Calculated properties

We ran TM on a (101) slab of ThP2S6 [P42/m] (11.3 Å thick layer) and found that its calculated lowest direct bandgap is 2.149 eV.
We ran DFT (LDA) on SrO3 [Aea2] and found that its calculated lowest direct bandgap is 2.267 eV.
When an ultrathin sheet of ZrTeS4 [P2/m] (2-layer slab) is calculated with HISS+SOC (remark: doubtful: the k-points may have missed a band edge, or a crossing of bands), the calculated lowest direct bandgap is 1.870 eV.
We ran DFT-HSE06 on a (10-10) slab of α-UO3 [P-3m1] (19.5 Å thick layer) and found that its calculated lowest direct bandgap is 3.173 eV. Measurements on bulk UO3 (P21) find a band gap of 2.17 eV (experimental value quoted from Idriss).